First-principles data

1. N1 Pt1 V3 (space group Pm-3m): DFT-r2SCAN E_f -0.90 eV/atom
2. HfZrTiSe6 (space group P312): HSE06+D3(BJ) lowest optical-branch frequency at the BZ center (negative for an imaginary mode) 63.14 1/cm
3. F5 Sr1 Y1 (space group P-1): DFT-PBEsol (remark: doubtful) hole effective mass (harmonic mean over directions) 1.342 m0
4. Cs1 Sb1 Zn1 (space group P63/mmc): DFT-r2SCAN hole effective mass (harmonic mean over directions) 0.116 m0
5. Au4 Br1 Cl1 Rb6 (space group I4/mmm): MACE-MPA-0 (machine-learned potential) bulk modulus K 12 GPa
6. F1 Ge1 N1 Sn1 Sr6 (space group F-43m): SevenNet-0+D3(BJ) (machine-learned potential) bulk modulus K 33 GPa
7. Ba1 Be1 Ca1 Sb2 (space group Cmc21): DFT-r2SCAN longest Be–neighbour distance in the first coordination sphere 2.700 angstrom
8. As2 Br1 I1 Zn4 (space group I-4): SevenNet-0 (machine-learned potential) largest normal-mode wavenumber at the simulation cell's Brillouin-zone center 234.7 1/cm, ΔH_mix relative to Zn2AsBr (I-42d) and Zn2AsI (I-42d) 1.379 meV per atom
9. Al3 As3 B1 Sb1 (space group Amm2): SevenNet-0 (machine-learned potential) bulk modulus K 69 GPa
10. As2 Ga2 In1 Sb1 (space group Cm): DFT (LDA) volume per atom 26.2 Å3/atom
11. MoF3 (space group R-3c): BLYP (remark: not the ground state) volume per atom 14.4 Å3/atom [measured: volume = 14.10 Å³/atom (diffraction)]
12. O4 Sc4 Ti1 (space group I4/m), with the lattice vectors of Sc4TiN4: DFT-r2SCAN (remark: doubtful) electron-phonon resistivity at 300 K 137.2 μΩ·cm
13. Cd5SeTe4 (space group R3m), -2% biaxial strain in the (0001) plane: PET-OMat-S (machine-learned potential) (remark: without LO-TO splitting) highest-frequency Γ mode without LO–TO splitting 176 1/cm
14. Cd6 S3 Se2 Te1 (space group P-4m2): DFT-PBEsol (remark: without LO-TO splitting) highest-frequency Γ mode without LO–TO splitting 268 1/cm
15. Al1 Ga3 P2 Sb2 (space group R3m): DFT-PBEsol elastic constant C44 31.98 GPa, isotropic Poisson ratio (VRH) 0.268, calculated Vickers hardness (empirical relation) 5.224 GPa, vL (polycrystal) 4.861 km s⁻¹, transverse sound velocity vt of the polycrystalline aggregate 2.737 km s⁻¹, θD from the mean sound velocity 312.8 K
16. BaLu2Ag3 (space group P4/mmm): DFT-r2SCAN volume per atom 25.3 Å3/atom